Os4GeSi3 (R3) was studied in GGA-PBEsol, where its ρ equals 13.96 g/cm^3, its average distance from each atom to its closest neighbor equals 2.394 angstrom, its lattice parameter a equals 6.728 angstrom, its cell length c equals 8.353 angstrom and its Os-site bond length averaged over the 13 nearest neighbours equals 2.735 angstrom.

Within rVV10, PbAs2O2Te2 (R-3m) is found to have a ρ of 6.924 g/cm^3, an average distance from each atom to its closest neighbor of 2.623 angstrom, a lattice parameter a of 3.810 angstrom, a cell length c of 36.87 angstrom and an O-site bond length averaged over the 6 nearest neighbours of 2.593 angstrom.

MnCoAlSn intermetallic (F-43m) was studied in GGA-PBE, where its ρ equals 7.089 g/cm^3, its average distance from each atom to its closest neighbor equals 2.703 angstrom, its lattice parameter a equals 6.242 angstrom and its Co-site bond length averaged over the 8 nearest neighbours equals 2.703 angstrom.

In experiments on La3Al (P63/mmc), the density is 5.971 g/cm³ (hexagonal, X-ray density) and a = 7.25 Å (polycrystal, X-ray diffraction). Within GGA-PBE, Ni3Sn-type La3Al (P63/mmc) is found to have a ρ of 5.954 g/cm^3, an average distance from each atom to its closest neighbor of 3.308 angstrom, a lattice parameter a of 7.228 angstrom, a cell length c of 5.470 angstrom and a La-site bond length averaged over the 12 nearest neighbours of 3.548 angstrom.

AuCuSnIn intermetallic (P3m1) was studied in GGA-PBE, where its ρ equals 9.659 g/cm^3, its average distance from each atom to its closest neighbor equals 2.710 angstrom, its lattice parameter a equals 4.291 angstrom, its cell length c equals 5.326 angstrom and its In-site bond length averaged over the 6 nearest neighbours equals 2.814 angstrom.

Measurements on Sr3BPO3 (P63/mmc) find a = 5.259, c = 12.706 Å (diffraction). Sr3BPO3 (P63/mmc) was studied in GGA-PBEsol, where its ρ equals 3.928 g/cm^3, its average distance from each atom to its closest neighbor equals 2.035 angstrom, its lattice parameter a equals 5.232 angstrom, its cell length c equals 12.58 angstrom and its first-shell ⟨d⟩ at the Sr site equals 2.558 angstrom.

In7P (indium phosphide) (P-6m2) was studied in GGA-PBEsol, where its ρ equals 7.222 g/cm^3, its average distance from each atom to its closest neighbor equals 3.177 angstrom, its lattice parameter a equals 6.435 angstrom, its cell length c equals 5.352 angstrom and its P-site bond length averaged over the 12 nearest neighbours equals 3.221 angstrom.

In the lab, Sb2S3 (orthorhombic, Pnma) shows a density of 4.562 g/cm³ (298 K). Sb2S3 (P-3m1) was studied in PBE+D3(BJ), where its ρ equals 4.672 g/cm^3, its average distance from each atom to its closest neighbor equals 2.702 angstrom, its lattice parameter a equals 3.874 angstrom, its cell length c equals 9.290 angstrom and its Sb-site bond length averaged over the 6 nearest neighbours equals 2.765 angstrom.

HfSi5C3Ge3 (P3m1) was studied in GGA-PBEsol, where its ρ equals 5.456 g/cm^3, its average distance from each atom to its closest neighbor equals 2.175 angstrom, its lattice parameter a equals 3.049 angstrom, its cell length c equals 21.65 angstrom and its Hf-site bond length averaged over the 10 nearest neighbours equals 2.945 angstrom.

Within GGA-PBE, YLuSbBi (R3m) is found to have a ρ of 8.251 g/cm^3, an average distance from each atom to its closest neighbor of 3.081 angstrom, a lattice parameter a of 4.389 angstrom, a cell length c of 21.52 angstrom and a Sb-site bond length averaged over the 6 nearest neighbours of 3.078 angstrom.

NbMo3Te8 (niobium molybdenum telluride) (P-6m2) was studied in rev-vdW-DF2, where its ρ equals 7.566 g/cm^3, its average distance from each atom to its closest neighbor equals 2.750 angstrom, its lattice parameter a equals 3.567 angstrom, its cell length c equals 27.91 angstrom and its Te-site bond length averaged over the 3 nearest neighbours equals 2.750 angstrom.

Within GGA-PBE, In8N7P (Cm) is found to have a ρ of 6.331 g/cm^3, an average distance from each atom to its closest neighbor of 2.206 angstrom, a lattice parameter a of 24.61 angstrom, a b of 3.640 angstrom, a cell length c of 6.347 angstrom and an angle between the a and c axes of the conventional cell of 104.9 deg.

Within GGA-PBEsol, Hf5MoC4 (P-3m1) is found to have a ρ of 11.97 g/cm^3, an average distance from each atom to its closest neighbor of 2.201 angstrom, a lattice parameter a of 3.225 angstrom, a cell length c of 15.96 angstrom and a Mo-site bond length averaged over the 6 nearest neighbours of 2.241 angstrom.

Within GGA-PBEsol, Na3Au intermetallic (Fm-3m) is found to have a ρ of 4.679 g/cm^3, an average distance from each atom to its closest neighbor of 3.129 angstrom, a lattice parameter a of 7.227 angstrom and an Au-site bond length averaged over the 8 nearest neighbours of 3.129 angstrom.

NaAgSe (sodium silver selenide) (P4/nmm) was studied in GGA-PBEsol, where its ρ equals 5.490 g/cm^3, its average distance from each atom to its closest neighbor equals 2.826 angstrom, its lattice parameter a equals 4.199 angstrom, its cell length c equals 7.200 angstrom and its Ag-site bond length averaged over the 4 nearest neighbours equals 2.755 angstrom.

Within r²SCAN, BaSrNiWO6 (F-43m) (-0.8% uniaxial strain along [001]) is found to have a ρ of 7.363 g/cm^3, an average distance from each atom to its closest neighbor of 2.116 angstrom, a minimum first-shell distance around Sr of 2.818 angstrom, a longest center-to-vertex distance in the Sr coordination polyhedron of 2.832 angstrom and a ⟨ε⊥⟩ of 0.240 %.

Within GGA-PBE, HfZr2NbSi4 (hafnium zirconium niobium silicide) (Pmmm) is found to have a ρ of 6.731 g/cm^3, an average distance from each atom to its closest neighbor of 2.685 angstrom, a lattice parameter a of 3.826 angstrom, a b of 4.791 angstrom, a cell length c of 7.621 angstrom and a Hf-site bond length averaged over the 4 nearest neighbours of 2.678 angstrom.

Within GGA-PBEsol, C14 ScFe2 (P63/mmc) (AFM, alternating (11-20) planes) is found to have a ρ of 6.688 g/cm^3 and an average distance from each atom to its closest neighbor of 2.501 angstrom.

Within r²SCAN, Hg2Cd4Se5Te (P3m1) is found to have a ρ of 6.294 g/cm^3, an average distance from each atom to its closest neighbor of 2.684 angstrom, a lattice parameter a of 4.405 angstrom, a cell length c of 21.56 angstrom and a Cd-site bond length averaged over the 4 nearest neighbours of 2.686 angstrom.

Zn2SSe (R-3m) was studied in GGA-PBE, where its ρ equals 5.578 g/cm^3, its average distance from each atom to its closest neighbor equals 2.599 angstrom, its lattice parameter a equals 3.695 angstrom, its cell length c equals 18.27 angstrom and its Zn-site bond length averaged over the 6 nearest neighbours equals 2.621 angstrom.

InGa6YN8 (indium gallium yttrium nitride) (P-42m) was studied in GGA-PBE, where its ρ equals 5.842 g/cm^3, its average distance from each atom to its closest neighbor equals 2.019 angstrom, its lattice parameter a equals 4.707 angstrom, its cell length c equals 9.419 angstrom and its Y-site bond length averaged over the 4 nearest neighbours equals 2.199 angstrom.

Within rev-vdW-DF2, ZnGe2SiO5 (P3m1) is found to have a ρ of 4.521 g/cm^3, an average distance from each atom to its closest neighbor of 1.924 angstrom, a lattice parameter a of 2.948 angstrom, a cell length c of 15.56 angstrom and a Si-site bond length averaged over the 6 nearest neighbours of 1.899 angstrom.

AgCd2CCl (Imma) (Cm ordering) was studied in r²SCAN, where its ρ equals 6.806 g/cm^3, its average distance from each atom to its closest neighbor equals 2.441 angstrom, its lattice parameter a equals 6.448 angstrom, its b equals 8.979 angstrom and its cell length c equals 6.407 angstrom.

In experiments on AlCu (body-centered orthorhombic), the density is 5.13 g/cm³. Within GGA-PBE, AlCu (R-3m) is found to have a ρ of 5.366 g/cm^3, an average distance from each atom to its closest neighbor of 2.569 angstrom, a lattice parameter a of 2.787 angstrom, a cell length c of 24.99 angstrom and an Al-site bond length averaged over the 12 nearest neighbours of 2.741 angstrom.